First-principles data

PET-OMat-S (machine-learned potential) gives rutile NbO₂ (pressurized to 6 GPa) an atomic volume of 12.0 A^3/atom. In the lab, NbO2 (I41/a) at ambient pressure shows a volume of 11.72 Å³/atom (diffraction).